| formula | symmetry | case | measured | theory | result |
|---|---|---|---|---|---|
| Ba3AlO4F | Pnma | temperature: 300 | - | Boltzmann equation in PET-MAD, on a structure that the potential relaxed and DFT didn't | directionally averaged lattice contribution to the thermal conductivity at 300 K (MLFF + BTE) 1.32 W/mK; lattice thermal conductivity along the most conductive direction at 300 K from the Boltzmann transport equation with a machine-learned potential 1.36 W/mK; lattice thermal conductivity along the least conductive direction at 300 K (BTE, machine-learned potential) 1.26 W/mK; ratio of maximum to minimum directional lattice thermal conductivity at 300 K from the Boltzmann transport equation with a machine learning interatomic potential 1.08; average lattice thermal conductivity without isotope scattering at 300 K from the Boltzmann transport equation with a machine-learned interatomic potential 1.33 W/mK; mean relative phonon linewidth at 300 K (BTE, machine-learning potential) 5.21 % |
| Mg2Fe2Te2O9 | Pbam, orthorhombic | temperature: 300 | - | Boltzmann equation in PET-OMat, on a structure that the potential relaxed and DFT didn't | directionally averaged lattice contribution to the thermal conductivity at 300 K (MLFF + BTE) 2.21 W/mK; lattice thermal conductivity along the most conductive direction at 300 K from the Boltzmann transport equation with a machine-learned potential 2.50 W/mK; lattice thermal conductivity along the least conductive direction at 300 K (BTE, machine-learned potential) 1.95 W/mK; ratio of maximum to minimum directional lattice thermal conductivity at 300 K from the Boltzmann transport equation with a machine learning interatomic potential 1.28; average lattice thermal conductivity without isotope scattering at 300 K from the Boltzmann transport equation with a machine-learned interatomic potential 2.21 W/mK; mean relative phonon linewidth at 300 K (BTE, machine-learning potential) 3.30 % |
| AgGaSi2AsP3 | P1, triclinic | temperature: 300, grain: 50 | - | Boltzmann equation in PET-MAD, on a structure that the potential relaxed and DFT didn't | directionally averaged lattice contribution to the thermal conductivity at 300 K (MLFF + BTE) 8.29 W/mK; average lattice thermal conductivity without isotope scattering at 300 K from the Boltzmann transport equation with a machine-learned interatomic potential 8.38 W/mK; mean relative phonon linewidth at 300 K (BTE, machine-learning potential) 0.97 %; ratio of coherences' conductivity κ_C to total lattice thermal conductivity at 300 K (Boltzmann equation, machine-learned force field) 0.82 %; relative contribution of four-phonon processes to the scattering of heat-carrying modes at 300 K, from the Boltzmann transport equation with a machine-learned potential 7.2 %; thermal-conductivity-weighted median phonon mean free path at 300 K from the BTE with a machine-learning interatomic potential 153.6 nm |
| PbBi6O12 | P-1, triclinic | temperature: 300 | - | Boltzmann equation in PET-MAD, on a structure that the potential relaxed and DFT didn't | directionally averaged lattice contribution to the thermal conductivity at 300 K (MLFF + BTE) 1.03 W/mK; lattice thermal conductivity along the most conductive direction at 300 K from the Boltzmann transport equation with a machine-learned potential 1.26 W/mK; lattice thermal conductivity along the least conductive direction at 300 K (BTE, machine-learned potential) 0.88 W/mK; ratio of maximum to minimum directional lattice thermal conductivity at 300 K from the Boltzmann transport equation with a machine learning interatomic potential 1.43; average lattice thermal conductivity without isotope scattering at 300 K from the Boltzmann transport equation with a machine-learned interatomic potential 1.03 W/mK; mean relative phonon linewidth at 300 K (BTE, machine-learning potential) 7.45 % |
| BaSnGe | P3m1, trigonal | temperature: 300 | - | Boltzmann equation in PET-MAD, on a structure that the potential relaxed and DFT didn't | directionally averaged lattice contribution to the thermal conductivity at 300 K (MLFF + BTE) 4.54 W/mK; lattice thermal conductivity along the most conductive direction at 300 K from the Boltzmann transport equation with a machine-learned potential 4.73 W/mK; lattice thermal conductivity along the least conductive direction at 300 K (BTE, machine-learned potential) 4.16 W/mK; ratio of maximum to minimum directional lattice thermal conductivity at 300 K from the Boltzmann transport equation with a machine learning interatomic potential 1.14; average lattice thermal conductivity without isotope scattering at 300 K from the Boltzmann transport equation with a machine-learned interatomic potential 4.60 W/mK; mean relative phonon linewidth at 300 K (BTE, machine-learning potential) 1.62 % |
| ZnPtO3 | R-3 | temperature: 300 | - | Boltzmann equation in PET-MAD, on a structure that the potential relaxed and DFT didn't | directionally averaged lattice contribution to the thermal conductivity at 300 K (MLFF + BTE) 10.17 W/mK; lattice thermal conductivity along the most conductive direction at 300 K from the Boltzmann transport equation with a machine-learned potential 12.15 W/mK; lattice thermal conductivity along the least conductive direction at 300 K (BTE, machine-learned potential) 6.23 W/mK; ratio of maximum to minimum directional lattice thermal conductivity at 300 K from the Boltzmann transport equation with a machine learning interatomic potential 1.95; average lattice thermal conductivity without isotope scattering at 300 K from the Boltzmann transport equation with a machine-learned interatomic potential 10.30 W/mK; mean relative phonon linewidth at 300 K (BTE, machine-learning potential) 1.15 % |
| K2CdZn2SnTe6 | C2/c | temperature: 300 | - | Boltzmann equation in PET-MAD, on a structure that the potential relaxed and DFT didn't | directionally averaged lattice contribution to the thermal conductivity at 300 K (MLFF + BTE) 0.29 W/mK; lattice thermal conductivity along the most conductive direction at 300 K from the Boltzmann transport equation with a machine-learned potential 0.35 W/mK; lattice thermal conductivity along the least conductive direction at 300 K (BTE, machine-learned potential) 0.19 W/mK; ratio of maximum to minimum directional lattice thermal conductivity at 300 K from the Boltzmann transport equation with a machine learning interatomic potential 1.87; average lattice thermal conductivity without isotope scattering at 300 K from the Boltzmann transport equation with a machine-learned interatomic potential 0.29 W/mK; mean relative phonon linewidth at 300 K (BTE, machine-learning potential) 5.62 % |
| zinc monoarsenide | Pbca, orthorhombic | temperature: 300 | thermal conductivity 2 W/(m K) (295 K, total conductivity measured at 2-400 K) | Boltzmann equation in PET-MAD, on a structure that the potential relaxed and DFT didn't | directionally averaged lattice contribution to the thermal conductivity at 300 K (MLFF + BTE) 3.34 W/mK; lattice thermal conductivity along the most conductive direction at 300 K from the Boltzmann transport equation with a machine-learned potential 3.68 W/mK; lattice thermal conductivity along the least conductive direction at 300 K (BTE, machine-learned potential) 2.82 W/mK; ratio of maximum to minimum directional lattice thermal conductivity at 300 K from the Boltzmann transport equation with a machine learning interatomic potential 1.30; average lattice thermal conductivity without isotope scattering at 300 K from the Boltzmann transport equation with a machine-learned interatomic potential 3.36 W/mK; mean relative phonon linewidth at 300 K (BTE, machine-learning potential) 3.79 % |
| NaAg3Si2O6 | Pca21 | temperature: 300 | - | Boltzmann equation in PET-MAD, on a structure that the potential relaxed and DFT didn't | directionally averaged lattice contribution to the thermal conductivity at 300 K (MLFF + BTE) 0.98 W/mK; lattice thermal conductivity along the most conductive direction at 300 K from the Boltzmann transport equation with a machine-learned potential 1.45 W/mK; lattice thermal conductivity along the least conductive direction at 300 K (BTE, machine-learned potential) 0.71 W/mK; ratio of maximum to minimum directional lattice thermal conductivity at 300 K from the Boltzmann transport equation with a machine learning interatomic potential 2.04; average lattice thermal conductivity without isotope scattering at 300 K from the Boltzmann transport equation with a machine-learned interatomic potential 0.99 W/mK; mean relative phonon linewidth at 300 K (BTE, machine-learning potential) 5.48 % |
| Be2SeS | R3m | temperature: 300 | - | Boltzmann equation in PET-MAD, on a structure that the potential relaxed and DFT didn't | directionally averaged lattice contribution to the thermal conductivity at 300 K (MLFF + BTE) 76.76 W/mK; lattice thermal conductivity along the most conductive direction at 300 K from the Boltzmann transport equation with a machine-learned potential 86.54 W/mK; lattice thermal conductivity along the least conductive direction at 300 K (BTE, machine-learned potential) 57.19 W/mK; ratio of maximum to minimum directional lattice thermal conductivity at 300 K from the Boltzmann transport equation with a machine learning interatomic potential 1.51; average lattice thermal conductivity without isotope scattering at 300 K from the Boltzmann transport equation with a machine-learned interatomic potential 104.14 W/mK; mean relative phonon linewidth at 300 K (BTE, machine-learning potential) 0.28 % |
| MgF2 | P42/mnm | temperature: 300, grain: 20 | thermal conductivity 14.6 W/(m K) (polycrystal, Irtran 1) | Boltzmann equation in PET-MAD, on a structure that the potential relaxed and DFT didn't | directionally averaged lattice contribution to the thermal conductivity at 300 K (MLFF + BTE) 22.71 W/mK; lattice thermal conductivity along the most conductive direction at 300 K from the Boltzmann transport equation with a machine-learned potential 29.85 W/mK; lattice thermal conductivity along the least conductive direction at 300 K (BTE, machine-learned potential) 19.15 W/mK; ratio of maximum to minimum directional lattice thermal conductivity at 300 K from the Boltzmann transport equation with a machine learning interatomic potential 1.56; average lattice thermal conductivity without isotope scattering at 300 K from the Boltzmann transport equation with a machine-learned interatomic potential 23.07 W/mK; mean relative phonon linewidth at 300 K (BTE, machine-learning potential) 1.15 % |
| KAcO2 | P21/c | temperature: 300 | - | Boltzmann equation in PET-MAD, on a structure that the potential relaxed and DFT didn't | directionally averaged lattice contribution to the thermal conductivity at 300 K (MLFF + BTE) 2.37 W/mK; lattice thermal conductivity along the most conductive direction at 300 K from the Boltzmann transport equation with a machine-learned potential 2.93 W/mK; lattice thermal conductivity along the least conductive direction at 300 K (BTE, machine-learned potential) 1.76 W/mK; ratio of maximum to minimum directional lattice thermal conductivity at 300 K from the Boltzmann transport equation with a machine learning interatomic potential 1.66; average lattice thermal conductivity without isotope scattering at 300 K from the Boltzmann transport equation with a machine-learned interatomic potential 2.37 W/mK; mean relative phonon linewidth at 300 K (BTE, machine-learning potential) 3.40 % |